Computed values

BiAuCs₂ in Cmcm, #63
functional: r2SCAN
volume: 44.7 Å³/atom

Al₂Zr₃ in P4/mbm, #127, at 10 GPa
functional: r2SCAN
density of states within about 0.2 eV of the Fermi level: 0.828 states/eV per atom

Pb2CoTeO6 in R-3, +3.6% uniaxial strain along [0001]
functional: r2SCAN
largest spin moment on one atom: 2.700 μB
energy relative to the unstrained cell: 8.184 meV/atom
uniaxial stress, positive in tension: 5.677 GPa
experimental value: Pb2CoTeO6 (P21/c): ordered moment 2.43 μB (for Co, at 5 K, by neutron diffraction, on a powder)

Hg2Zn3Se3Te2 in R3m
functional: SevenNet-0 (machine-learned potential)
elastic constant C44: 11.82 GPa
Poisson's ratio (Hill average): 0.359
longitudinal speed of sound in a polycrystal: 3.109 km/s
transverse speed of sound in a polycrystal: 1.457 km/s
elastic Debye temperature: 159.5 K

Ga₂Mn₂Y in I4/mmm, #139
functional: HSE06
remark: not the ground state; doubtful: it includes the strain energy of another functional's geometry
formation energy: -0.23 eV/atom

In₃Pd₂Y₃ in P6̄2m, #189, (0001) in-plane biaxial strain of -2.4%
functional: PBEsol
mean in-plane stress, positive in tension: -2.404 GPa

Lu₆As₃Sb₂Bi in C2/m, #12
functional: SevenNet-0 (machine-learned potential)
formation energy: -1.19 eV/atom

L10 AlTi
functional: r2SCAN
elastic Debye temperature: 582.6 K

HfPdPb in F-43m
functional: TASK
hole mass (harmonic mean over directions): 0.331 m_e

AgLuBaS₃ in Cmcm, #63, (001) in-plane biaxial strain of -0.5%
functional: MACE-MPA-0+D3(BJ) (machine-learned potential)
volume: 22.7 Å³/atom

PdRhAs in P4/nmm, #129
functional: PBEsol
density of states within about 0.2 eV of the Fermi level: 0.147 states/eV per atom

PdPtFe₄ in F4̄3m, #216, ↑↑↓↓ spin order
functional: PBEsol
mean distance to the nearest neighbour: 2.485 Å

Ag2ReF6 in P-3m1
functional: SevenNet-0+D3(BJ) (machine-learned potential)
remark: doubtful: it relaxed to a cell whose proportions differ from the given one's by over 8%
bulk modulus: 55 GPa

InCa₂ in Pnma, #62
functional: r2SCAN
lattice constant a: 7.250 Å
lattice constant b: 5.369 Å
lattice constant c: 9.935 Å
density: 3.349 g/cm³
mean distance to the nearest neighbour: 3.278 Å
experimental value: a = 7.275, b = 5.371, c = 9.99 Å (diffraction, on the paper's own axes)

MnMoNb₆ in Cmmm, #65
functional: TASK
density of states within about 0.4 eV of the Fermi level: 0.813 states/eV per atom

HgCaPH in P6₃mc, #186
functional: HSE06
calculated smallest direct gap: 1.493 eV

Zr2VGe6 in C222
functional: r2SCAN
density of states within about 0.2 eV of the Fermi level: 0.354 states/eV per atom
shear modulus (Hill average): 92.68 GPa
Young's modulus (Hill average): 223.2 GPa
Poisson's ratio (Hill average): 0.204
longitudinal speed of sound in a polycrystal: 5.844 km/s
transverse speed of sound in a polycrystal: 3.564 km/s

TaTe₂ in R3m, #160, at 6 GPa
functional: LDA
volume: 22.7 Å³/atom
experimental value: TaTe2 (C2/m) at ambient pressure: volume 26.32 Å³/atom (diffraction)

TlCuSe in P4/nmm
functional: optB88-vdW
remark: doubtful: it relaxed to a cell whose proportions differ from the given one's by over 8%
volume: 23.5 Å³/atom

Li2HfF6 in P-31m, at 6 GPa
functional: vdW-DF3-opt2
volume: 10.2 Å³/atom
experimental value: Li2HfF6 (P-31m) at ambient pressure: volume 11.06 Å³/atom (293 K, diffraction)

Al₃LaMg₄ in P4/mmm, #123
functional: PET-OMat-S (machine-learned potential)
remark: without LO-TO splitting
highest zone-center phonon frequency: 390 cm-1

CdCo₂RhSc₄ in R3̄m, #166
functional: PET-OMat-S (machine-learned potential)
volume: 17.4 Å³/atom

Hf4SnS6Se4 in P3m1, at 0.5 GPa
functional: MACE-MPA-0+D3(BJ) (machine-learned potential)
volume: 22.3 Å³/atom

Na₂SiSe₃ in Cmc2₁, #36
functional: B1WC
calculated band gap: 3.17 eV

MnFe4Pd4Ni in P4mm
functional: MS1
net magnetic moment: 1.81 μB/atom

hexagonal NiMnSi, at 6 GPa
functional: PBEsol
lattice constant a: 3.876 Å
lattice constant c: 4.979 Å
density: 7.268 g/cm³
mean distance to the nearest neighbour: 2.321 Å
shortest distance from Ni to its first shell of neighbours: 2.238 Å
longest distance from Ni to its first shell of neighbours: 2.560 Å
experimental value: NiMnSi (hexagonal Ni2In type, P63/mmc) at ambient pressure: a = 4.04, c = 5.38 Å (1273 K)

GeSn₁₁ in P31m, #157
functional: PBEsol
volume: 33.7 Å³/atom

Zn₄Sc₃Si₂ in P6̄2m, #189
functional: HSE06
formation energy: -0.60 eV/atom

AlPt₂Ca₂ in Immm, #71, uniaxial strain ε = -0.75% along [001]
functional: PBEsol
density of states within about 0.2 eV of the Fermi level: 0.427 states/eV per atom
energy relative to the unstrained cell: 0.367 meV/atom
uniaxial stress, positive in tension: -0.653 GPa

Sn₂La₅O₁₂ in C2/m, #12
functional: HSE06
volume: 15.7 Å³/atom

AgLa₂Sb₂O in C2/m, #12
functional: PBEsol
formation energy: -1.58 eV/atom

SnTi₂Ca₂O₈ in C2/m, #12, uniaxial strain ε = -3% along [001]
functional: r2SCAN+D3(BJ)-ATM
volume: 12.7 Å³/atom